First-principles data

Q: What does PET-MAD-S 1.6 (machine-learned potential) give for SnPbS<sub>2</sub> [Cm, no. 8] (-4.5% biaxial strain in the (010) plane)?
A: The volume is 24.5 Å3/atom.

Q: What does DFT-PBE give for α-Sn [Fd-3m] (at 0.5 GPa)?
A: The volume is 36.0 Å3/atom.
When Sn (Fd-3m) at ambient pressure is measured, the volume is 34.19 Å³/atom (diffraction).

Q: What does PET-OMAD-S (machine-learned potential) give for Cd<sub>3</sub>SeTe<sub>2</sub> [C2, no. 5] (+1.5% biaxial strain in the (001) plane)?
A: The volume is 28.9 Å3/atom.

Q: What does MACE-MPA-0 (machine-learned potential) give for HgTi<sub>2</sub>N<sub>2</sub> [P4mm, no. 99]?
A: The volume is 17.1 Å3/atom.